Calculated properties

Task: estimate the DFT (PBE) result for ZrRuBi [P-62m] (at 8 GPa).
Answer: electronic density of states near the Fermi level (within about 0.2 eV) 0.648 states/eV per atom

Task: estimate the rigid-ion Morse (force field) result for SnSiGe₂O₈ [P2/m, no. 10].
Answer: V/N 9.7 Å^3/atom

Task: estimate the DFT (PBE) result for TiTaRuCo [P4mm].
Answer: magnetic moment 0.39 μB per atom

Q: What does DFT (PBE) give for In₃AlO₆ [R3, no. 146]?
A: The CBM effective mass is 0.19 m₀.

Task: estimate the DFT-LDA result for NbTi3Si2Ge2 [Pmmm] (-1% uniaxial strain along [001]).
Answer: electronic density of states near the Fermi level (within about 0.2 eV) 0.599 states/eV per atom, E_strain 0.602 meV atom⁻¹ and uniaxial stress (+ tensile, − compressive) -1.402 GPa

Task: estimate the DFT (PBE) result for TiGe2 [I4/mmm].
Answer: V/N 16.4 Å^3/atom
In experiments on TiGe2 (Fddd), the volume is 15.97 Å³/atom (diffraction).

Q: What does SevenNet-0+D3(BJ) (machine-learned potential) give for germanium(IV) oxide [C222₁, no. 20]?
A: The ΔEf is -1.65 eV per atom.
Experiment gives GeO2 (phase not stated) a formation enthalpy of -580 kJ/mol (298 K).

Task: estimate the SevenNet-0 (machine-learned potential) result for Ta₂NbN₃ [P3, no. 143].
Answer: V/N 11.6 Å^3/atom

Q: What does PET-OMat-S (machine-learned potential) give for NbSi4C5 [P3m1]?
A: The V/N is 11.3 Å^3/atom.

Q: What does MACE-MPA-0 (machine-learned potential) give for CsCuI3 [P63/mmc]?
A: The ΔEf is -0.79 eV per atom.

Q: What does SCAN give for InGaPI [P4mm, no. 99]?
A: The electronic density of states near the Fermi level (within about 0.2 eV) is 0.416 states/eV per atom and the mean carrier speed at the Fermi energy is 6.656 10⁵ m/s.

Q: What does PET-OMAD-S+D3(BJ) (machine-learned potential) give for MoSTe [R3m]?
A: The V/N is 19.2 Å^3/atom.

Task: estimate the DFT (PBEsol) result for orthorhombic SrCuO₂.
Answer: V/N 14.0 Å^3/atom

Task: estimate the DFT-LDA result for HfSnI₈ [P2, no. 3].
Answer: lowest optical phonon frequency at Γ (imaginary shown as negative) 23.93 1/cm

Task: estimate the DFT (PBE) result for Sc₂InGaO₆ [Cm, no. 8] (+0.75% axial strain in the [010] direction).
Answer: maximum distance from In to its first-shell neighbors 2.302 Å and ⟨ε⊥⟩ 0.049 %

Q: What does PW91 give for InCu3O2 [R-3m] (+3.6% biaxial strain in the (0001) plane, other dimensions held)?
A: The lowest optical phonon frequency at Γ (imaginary shown as negative) is 40.15 1/cm.

Task: estimate the r2SCAN+rVV10 result for WMoS₂Te₂ [P6̄m2, no. 187].
Answer: bulk modulus B 50 GPa

Q: What does DFT (PBEsol) give for Pt₃Zn₃SnSb [Pmm2, no. 25]?
A: The calculated band gap is 0.00 eV.

Q: What does WC give for In2Ga3PSb4 [R3m] (-2% biaxial strain in the (10-10) plane)?
A: The V/N is 29.1 Å^3/atom.

Q: What does MACE-MPA-0 (machine-learned potential) give for PSN [Amm2, no. 38] (at the lattice parameters of Pb₂InNbO₆)?
A: The polycrystalline shear modulus in the Voigt-Reuss-Hill approximation is 31.08 GPa and the E_Hill is 80.88 GPa.

Q: What does DFT (PBE) give for LiNi6Si4 [R-3m]?
A: The ΔEf is -0.49 eV per atom.

Q: What does DFT (PBEsol) give for GeHfSiO₆ [P1, no. 1]?
A: The unit-cell parameter a is 4.937 Å, the length of lattice vector b is 5.516 Å, the c lattice constant is 5.822 Å, the crystallographic density Dx is 4.359 g/cm3 and the mean nearest-neighbor separation is 1.698 Å.

Task: estimate the r2SCAN meta-GGA result for TaW₃GeSi₇ [Cm, no. 8] (uniaxially strained by +4.5% along [010], zero transverse strain) (remark: doubtful: the average over energy may be far from the value at the Fermi level itself, and can even change the other way).
Answer: electronic density of states near the Fermi level (within about 0.4 eV) 0.196 states/eV per atom

Q: What does r2SCAN+rVV10 give for W2Ta2S3Se5 [P3m1]?
A: The electronic density of states near the Fermi level (within about 0.4 eV) is 0.333 states/eV per atom.